Mn2Fe3Co3 [No. 25] | LDA (remark: doubtful: it includes the strain energy of another functional's geometry) | formation energy -0.08 eV/atom
PbSrZr2O6 [No. 225] | SevenNet-0 (machine-learned potential) | formation energy -2.82 eV/atom
BiTaSe4 [No. 65] | PBEsol | formation energy -0.32 eV/atom
L12 Fe3Al [Pm-3m] | PBE | formation energy -0.20 eV/atom [measured: Fe3Al (Fm-3m): formation enthalpy -78 kJ/mol (assessed experimental data)]
C5Si7 [No. 156] | MACE-MPA-0 (machine-learned potential) | formation energy 0.09 eV/atom
Sr2TiBiO6 [No. 123] | LDA (remark: doubtful: it includes the strain energy of another functional's geometry) | formation energy -2.70 eV/atom
TiHfS2Se2 [No. 156] | PET-OMat-S+D3(BJ) (machine-learned potential) | formation energy -1.37 eV/atom
In4Te2SeS [No. 156] | PET-OMat-S+D3(BJ) (machine-learned potential) | formation energy -0.38 eV/atom
ZnSnN2 [No. 187] | PET-OMAD-S (machine-learned potential) (remark: doubtful: it includes the strain energy of another functional's geometry) | formation energy 0.70 eV/atom
ordered W0.375Mo0.625N [No. 8] | PBE (remark: doubtful: it includes the strain energy of another functional's geometry) | formation energy -0.34 eV/atom
ordered Sn0.25Si0.75 [No. 146] | PBEsol (remark: doubtful: it includes the strain energy of another functional's geometry) | formation energy 0.10 eV/atom
Sn2OS [P-4m2] | rev-vdW-DF2 | formation energy -0.65 eV/atom
ordered W0.5Mo0.5O3 [No. 65] | PBEsol | formation energy -2.04 eV/atom
rutile SnO2 [P42/mnm] | PBEsol | formation energy -1.74 eV/atom [measured: formation enthalpy -580.74 kJ/mol, or -2.0063 eV/atom (cassiterite, 298 K)]
Pt3PdGeSi3 [No. 6] | PBE (remark: doubtful: it includes the strain energy of another functional's geometry) | formation energy -0.59 eV/atom
HfPtS2Se2 [No. 10] | PBEsol (remark: doubtful: it includes the strain energy of another functional's geometry) | formation energy -0.86 eV/atom
Ti3TaCo12 [No. 166] | optB86b-vdW (remark: doubtful: it includes the strain energy of another functional's geometry) | formation energy -0.27 eV/atom
PdNi2 [No. 71] | SevenNet-l3i5 (machine-learned potential) | formation energy 0.03 eV/atom
GaSbSe2Te [No. 160] | PET-OMAD-S+D3(BJ) (machine-learned potential) | formation energy -0.26 eV/atom
V2Mo2Ge3Si5 [No. 38] | r²SCAN | formation energy -0.27 eV/atom
Au2InSb [No. 11] | PBEsol (remark: doubtful: it includes the strain energy of another functional's geometry) | formation energy -0.02 eV/atom
Mo4Se3Te5 [Pm] | PBE (remark: doubtful: it includes the strain energy of another functional's geometry) | formation energy -0.31 eV/atom
Ge3Si8C3 [No. 8] | PBE | formation energy 0.43 eV/atom
KLaHf2O6 [Pmm2] | PBE (remark: doubtful: it includes the strain energy of another functional's geometry) | formation energy -3.33 eV/atom
HgCuC2O6 [No. 148] | revPBE (remark: doubtful: it includes the strain energy of another functional's geometry) | formation energy -0.89 eV/atom
Cs2K3AgO2Te [No. 115] | MACE-MPA-0 (machine-learned potential) | formation energy -1.03 eV/atom
MgZn2O3 [No. 8], Cm ordered phase, 44% dissimilar pairs | SevenNet-l3i5+D3(BJ) (machine-learned potential) | formation energy -1.87 eV/atom
TaCrN2 [No. 156], moments aligned ferromagnetically | SCAN (remark: doubtful: it includes the strain energy of another functional's geometry) | formation energy -0.67 eV/atom
Pd2Ga [No. 189] | rSCAN | formation energy -0.61 eV/atom [measured: Pd2Ga (Pnma): formation enthalpy -193 kJ/mol (give or take 0.021, by high-temperature direct synthesis calorimetry)]
ScMn6Sn3Si3 [No. 187] | PBEsol | formation energy -0.25 eV/atom
SnReS2Se2 [No. 156] | rev-vdW-DF2 | formation energy -0.11 eV/atom
ZnCu2O3 [P4/nmm] | rev-vdW-DF2 | formation energy -0.75 eV/atom